{"formula": "Sr4BiAs", "sg": "Cmcm", "xc": "PBEsol0", "volume [Å³ per atom]": 35.0}
{"formula": "ramsdellite titanium(IV) oxide", "sg": "Pnma", "case": "-1.2% (100) biaxial strain", "xc": "GFN1-xTB (tight binding)", "volume [Å³ per atom]": 9.7, "experiment": "unstrained TiO2 (Pnma): volume = 11.43 Å³/atom (diffraction)"}
{"formula": "TiZnGe", "sg": "P-6m2", "xc": "DFT-LDA", "volume [Å³ per atom]": 14.4}
{"formula": "FeI4", "sg": "Cmmm", "xc": "DFT-LDA", "volume [Å³ per atom]": 28.6}
{"formula": "ZnGa3Ge4", "sg": "Imm2", "xc": "DFT (PBEsol)", "volume [Å³ per atom]": 18.1}
{"formula": "Zr2CoSi2", "sg": "C2/m", "case": "under uniaxial strain of -2% in the [100] direction", "xc": "r2SCAN meta-GGA", "volume [Å³ per atom]": 15.8}
{"formula": "NiNbVO6", "sg": "P1", "xc": "DFT (PBEsol)", "volume [Å³ per atom]": 11.2}
{"formula": "WIr7", "sg": "Fm-3m", "xc": "GFN1-xTB (tight binding)", "volume [Å³ per atom]": 15.3}